Simulation summary

Task: estimate the PET-OMat-S (machine-learned potential) result for LaTiAlGe2 (I-4m2).
Answer: average volume per atom 20.4 Å³/atom

Task: estimate the DFT (r2SCAN) result for CsKLaBiSe4 (P2/m).
Answer: average volume per atom 34.0 Å³/atom

Task: estimate the DFT (r2SCAN) result for Mg4Ca5Sr (P4/mmm).
Answer: average volume per atom 35.0 Å³/atom

Q: What does DFT (r2SCAN) give for Mn6SiGeC2 (I-42m) (remark: doubtful)?
A: The average volume per atom is 11.5 Å³/atom.

Q: What does DFT-PBEsol give for SnSc5Te5 (C2/m)?
A: The average volume per atom is 26.2 Å³/atom.

Task: estimate the PET-OMat-S (machine-learned potential) result for Al4RuCo7Ta4 (P-43m).
Answer: average volume per atom 13.4 Å³/atom

Q: What does r2SCAN+D3(BJ) give for TiSTe (P2/m)?
A: The average volume per atom is 23.2 Å³/atom.

Q: What does DFT (r2SCAN) give for HgCd2MgSeTe3 (P1)?
A: The average volume per atom is 33.3 Å³/atom.

Q: What does PET-OMat-S (machine-learned potential) give for SnGe (Pmma)?
A: The average volume per atom is 30.1 Å³/atom.

Task: estimate the DFT-PBEsol result for LaSr4Ba (Amm2).
Answer: average volume per atom 48.5 Å³/atom

Task: estimate the DFT (r2SCAN) result for Ir6MnTi5 (P2/m) (remark: not the ground state).
Answer: average volume per atom 14.7 Å³/atom

Q: What does DFT-PBEsol give for silica (P6_322)?
A: The average volume per atom is 16.0 Å³/atom.
As measured, SiO2 (P3221) has a volume of 12.54 Å³/atom (diffraction).

Task: estimate the DFT (LDA) result for SnCdAg2Te3Se (Cm).
Answer: average volume per atom 30.4 Å³/atom

Task: estimate the SCAN+rVV10 result for InGeTe3 (P-31m).
Answer: average volume per atom 31.9 Å³/atom

Q: What does DFT (r2SCAN) give for TiPtPdAu (I-4m2)?
A: The average volume per atom is 15.5 Å³/atom.

Q: What does DFT (r2SCAN) give for Ga6Zr10N (P-31m)?
A: The average volume per atom is 19.0 Å³/atom.